[MACE-MPA-0 (machine-learned potential)] lithium aluminide (LiAl) (Fd-3m, no. 227), same cell size and shape as LiIn (remark: without LO-TO splitting): maximum zone-center phonon frequency (no LO-TO splitting) = 259 cm^-1
[PET-OMat-S (machine-learned potential)] rock-salt ScN (Fm-3m), +3% biaxial strain in the (001) plane, other dimensions held (remark: without LO-TO splitting): maximum zone-center phonon frequency (no LO-TO splitting) = 284 cm^-1 [measured: ScN (Fm-3m): highest zone-centre phonon = 340.7 cm⁻¹ (film, spectroscopic ellipsometry)]
[DFT-PBE] B1 yttrium(III) nitride (remark: without LO-TO splitting): maximum zone-center phonon frequency (no LO-TO splitting) = 173 cm^-1
[PET-OMAD-S (machine-learned potential)] gamma-TiCu (P4/nmm, no. 129), P = 4 GPa (remark: without LO-TO splitting): maximum zone-center phonon frequency (no LO-TO splitting) = 316 cm^-1
[DFT-PBEsol] hafnium titanate (HfTiO4) (P-421m, no. 113), same cell size and shape as HfSnO4 (remark: without LO-TO splitting): maximum zone-center phonon frequency (no LO-TO splitting) = 726 cm^-1
[DFT-PBEsol] InGaAl2P4 (P3m1, no. 156), (0001)-plane biaxial strain: +3% (remark: without LO-TO splitting): maximum zone-center phonon frequency (no LO-TO splitting) = 426 cm^-1
[DFT (LDA)] NbAs (I41md) (remark: without LO-TO splitting): maximum zone-center phonon frequency (no LO-TO splitting) = 270 cm^-1 [measured: highest zone-centre phonon = 268.2 cm⁻¹ (non-centrosymmetric body-centred tetragonal (NbAs type), single crystal, 300 K, polarized micro-Raman)]
[GFN1-xTB (tight binding)] SnGe (I-4m2, no. 119) (remark: without LO-TO splitting): maximum zone-center phonon frequency (no LO-TO splitting) = 181 cm^-1
[vdW-DF-C09] CuAu-I ordered InGaAs2, (001)-plane biaxial strain: -1.5% (remark: without LO-TO splitting): maximum zone-center phonon frequency (no LO-TO splitting) = 247 cm^-1
[CHGNet 0.3.0 (machine-learned potential)] InGaPSb (Pmm2, no. 25), (001)-plane biaxial strain: +1% (remark: doubtful: it relaxed to a cell whose proportions differ from the given one's by over 8%; without LO-TO splitting): maximum zone-center phonon frequency (no LO-TO splitting) = 219 cm^-1
[PET-OMAD-S (machine-learned potential)] Cd4BeSe2Te3 (Imm2, no. 44) (remark: without LO-TO splitting): maximum zone-center phonon frequency (no LO-TO splitting) = 439 cm^-1
[DFT-r2SCAN] cubic lanthanum dihydride (remark: without LO-TO splitting): maximum zone-center phonon frequency (no LO-TO splitting) = 963 cm^-1
[DFT-PBE] copper monoxide (CuO) (P42/mmc, no. 131), +1.5% (001) biaxial strain, out-of-plane dimension fixed (remark: without LO-TO splitting): maximum zone-center phonon frequency (no LO-TO splitting) = 509 cm^-1 [measured: unstrained CuO (monoclinic (tenorite), C2/c): highest zone-centre phonon = 625 cm⁻¹ (powder, 300 K, Raman spectroscopy)]
[GFN1-xTB (tight binding)] 4H-germanium carbide, (0001)-plane biaxial strain: -1% (remark: without LO-TO splitting): maximum zone-center phonon frequency (no LO-TO splitting) = 691 cm^-1
[PET-OMat-S+D3(BJ) (machine-learned potential)] In2Ga3P4As (Imm2, no. 44) (remark: without LO-TO splitting): maximum zone-center phonon frequency (no LO-TO splitting) = 360 cm^-1
[PET-MAD-S 1.6 (machine-learned potential)] Mo3Si5C8 (P3m1) (remark: without LO-TO splitting): maximum zone-center phonon frequency (no LO-TO splitting) = 839 cm^-1
[DFT-PBE] hafnium zirconate (HfZrO4) (P-4m2, no. 115), (001)-plane biaxial strain: -0.5% (remark: without LO-TO splitting): maximum zone-center phonon frequency (no LO-TO splitting) = 651 cm^-1
[PBE+D3(BJ)] ZnSnO2 (P4mm) (remark: without LO-TO splitting): maximum zone-center phonon frequency (no LO-TO splitting) = 515 cm^-1
[DFT-PBE] strontium titanium trioxide (SrTiO3) (Amm2, no. 38), same cell size and shape as BaTiO3 (remark: without LO-TO splitting): maximum zone-center phonon frequency (no LO-TO splitting) = 566 cm^-1 [measured: unstrained SrTiO3 (cubic perovskite, Pm-3m): highest zone-centre phonon = 546 cm⁻¹ (earlier experimental reports)]
[PET-MAD-S 1.6 (machine-learned potential)] YSc4N5 (R-3m, no. 166) (remark: without LO-TO splitting): maximum zone-center phonon frequency (no LO-TO splitting) = 646 cm^-1
[PET-OMAD-S (machine-learned potential)] NiAl7 (I4/mmm, no. 139) (remark: without LO-TO splitting): maximum zone-center phonon frequency (no LO-TO splitting) = 362 cm^-1
[GFN1-xTB (tight binding)] In4BPAs4 (I4mm, no. 107) (remark: without LO-TO splitting): maximum zone-center phonon frequency (no LO-TO splitting) = 674 cm^-1
[PET-OMat-S (machine-learned potential)] Nb3Co3SnGeSi2 (Pm, no. 6) (remark: without LO-TO splitting): maximum zone-center phonon frequency (no LO-TO splitting) = 481 cm^-1
[r²SCAN+rVV10] AgCu3O2 (R-3m) (remark: without LO-TO splitting): maximum zone-center phonon frequency (no LO-TO splitting) = 643 cm^-1
[DFT-PBEsol] LiCl (P63mc) (remark: without LO-TO splitting): maximum zone-center phonon frequency (no LO-TO splitting) = 368 cm^-1 [measured: LiCl (Fm-3m): highest zone-centre phonon = 201 cm⁻¹ (film, far-infrared transmission)]
[DFT-r2SCAN] GaZnInO4 (R3m, no. 160) (remark: without LO-TO splitting): maximum zone-center phonon frequency (no LO-TO splitting) = 648 cm^-1
[PET-MAD-S 1.6 (machine-learned potential)] HfWN (Cm, no. 8) (remark: without LO-TO splitting): maximum zone-center phonon frequency (no LO-TO splitting) = 653 cm^-1
[DFT-PBE] AuNi3 (Pm-3m, no. 221) (remark: without LO-TO splitting): maximum zone-center phonon frequency (no LO-TO splitting) = 238 cm^-1
[PET-MAD-S 1.6 (machine-learned potential)] AuAlMo2O8 (P2, no. 3) (remark: without LO-TO splitting): maximum zone-center phonon frequency (no LO-TO splitting) = 815 cm^-1
[SevenNet-l3i5 (machine-learned potential)] Hf3Si3N8 (R3, no. 146) (remark: without LO-TO splitting): maximum zone-center phonon frequency (no LO-TO splitting) = 851 cm^-1
[DFT-PBE] lanthanum copper oxyselenide (LaCuOSe) (P4/nmm, no. 129) (remark: without LO-TO splitting): maximum zone-center phonon frequency (no LO-TO splitting) = 422 cm^-1
[PET-MAD-S 1.6 (machine-learned potential)] WMo2Si6 (C222), +2% uniaxial strain along [100] (remark: without LO-TO splitting): maximum zone-center phonon frequency (no LO-TO splitting) = 418 cm^-1